We ran rVV10 on H2Br3 (space group Fdd2) and found that its volume per atom is 23.1 Å³/atom.
When Ca4CdTe5 (space group I4/mmm) is calculated with r²SCAN+rVV10, the volume per atom is 31.1 Å³/atom.
Experimentally, unstrained MoB (I41/amd) has a volume of 10.23 Å³/atom (diffraction). When MoB (space group I41/amd) (+1.6% biaxial strain in the (100) plane) is calculated with DFT (LDA), the volume per atom is 10.2 Å³/atom.
We ran HSE12 on AgF3 (silver trifluoride) (space group R-3c) (remark: doubtful) and found that its volume per atom is 16.6 Å³/atom.
In experiments on CuInS2 (I-42d), the volume is 21.04 Å³/atom (diffraction). When chalcopyrite copper indium sulfide (space group I-42d) is calculated with DFT-PBEsol, the volume per atom is 20.8 Å³/atom.
We ran PET-OMat-S (machine-learned potential) on LuHf2Ir3Co3In3 (space group Imm2) (remark: not the ground state) and found that its volume per atom is 16.7 Å³/atom.
We ran TM on Al2NP (space group Cm) and found that its volume per atom is 14.5 Å³/atom.
We ran DFT (r2SCAN) on ordered LiAlSe1.5Te0.5 (space group C2) and found that its volume per atom is 24.8 Å³/atom.